First-principles data

HfTi3O8 (space group Cmmm) (+0.75% biaxial strain in the (010) plane) was studied in CHGNet 0.3.0 (machine-learned potential), where its E(ε) − E(0) equals 2.085 meV atom⁻¹ and its average in-plane stress (tensile positive) equals 3.912 GPa.
Within BLYP, orthorhombic MnFePd3Ni3 (space group No. 47) (under 1.5 GPa) is found to have a net spin moment of 1.19 μB/atom.
rhombohedral Nb4VC5 (space group No. 166) was studied in r2SCAN, where its near-Fermi-level density of states (DOS, window half-width ≈ 0.2 eV) equals 0.419 states/eV per atom.
Ba3Mg2Hf3Sb10 (space group Amm2) was studied in PET-MAD-S 1.6 (machine-learned potential), where its lowest zone-center optical phonon frequency (negative if imaginary) equals -53.66 cm^-1.
R8 Si (space group R-3) was studied in PET-MAD-S 1.6 (machine-learned potential), where its lowest zone-center optical phonon frequency (negative if imaginary) equals 142.8 cm^-1.
β-InSe was studied in PET-OMat-S+D3(BJ) (machine-learned potential), where its arithmetic mean of the Voigt and Reuss shear moduli equals 14.26 GPa, its Young's modulus E in the Hill approximation equals 36.53 GPa, its elastic modulus C11 equals 61.25 GPa, its elastic modulus C12 equals 22.18 GPa, its elastic modulus C13 equals 13.06 GPa and its elastic modulus C33 equals 39.57 GPa.
Within PBE, monoclinic Nb3WO8 (space group No. 10) (under 5 GPa) is found to have a unit-cell edge length a of 4.953 Å, a unit cell dimension b of 2.828 Å, a unit-cell edge length c of 9.921 Å, a crystallographic density Dx of 7.058 g/cc, an average nearest-neighbor distance of 1.996 Å and a distance from oxygen to the closest atom in its first coordination shell of 1.964 Å.
Within AM05, SiGe3C4 (space group P-43m) (+1% uniaxial strain along [001]) is found to have a theoretical bandgap of 1.62 eV.
Within PBEsol, rhombohedral SrZrAs2 (space group No. 166) is found to have a near-Fermi-level density of states (DOS, window half-width ≈ 0.2 eV) of 0.177 states/eV per atom and an average vF of 5.918 10⁵ m/s.
Within PET-OMAD-S (machine-learned potential), monoclinic CuZr2 (space group No. 12) ((010) in-plane biaxial strain of -3.6%) is found to have a volume of 18.3 A^3/atom. When unstrained CuZr2 (I4/mmm) is measured, the volume is 19.33 Å³/atom (diffraction).
Ba2ScTaO6 (space group P4/mmm) was studied in PBEsol, where its volume equals 13.8 A^3/atom.
Li2NaAs (space group Fm-3m) was studied in PBE, where its bulk modulus K equals 34 GPa.